crystal; space group; case; lab value; functional; result
tetragonal C5SnN8; I-4; -; -; HSE06@PBE; calculated direct gap Eg,dir 2.200 eV
BaSr2Sn3O9; P4/mmm; +2.4% uniaxial strain along [110]; -; optB88-vdW; calculated direct gap Eg,dir 1.554 eV
orthorhombic MnNi2Zn; Pmmm; -; -; DFT-PBE; "unit-cell parameter a 2.782 Å; b-axis lattice constant 3.191 Å; c lattice constant 5.477 Å; ρ_calc 8.117 g/cm³; mean nearest-neighbour distance 2.519 Å; shortest center-to-vertex distance in the Mn coordination polyhedron 2.517 Å"
orthorhombic CdAl2Bi2; Cmmm; -; -; DFT (LDA); formation energy per atom 0.24 eV atom⁻¹
GeSSe; -; 2D form; -; MACE-MPA-0 (machine-learned potential); in-plane ⟨Y2D⟩ 54.73 N/m
V3Sb2Se3; P-62m; +2.4% uniaxial strain along [0001]; -; DFT-PBEsol; mean transverse strain ε_trans -0.510 %
Pb2SSe; R-3m; +4.5% biaxial strain in the (0001) plane; unstrained PbS0.5Se0.5 (alloy, Fm-3m): band gap 0.33 eV (300 K); DFT-HSE06; calculated energy gap 0.27 eV
AgCu5Sn2; Pm; -; -; SevenNet-0 (machine-learned potential); lowest zone-centre optic mode frequency (negative when imaginary) 59.23 cm-1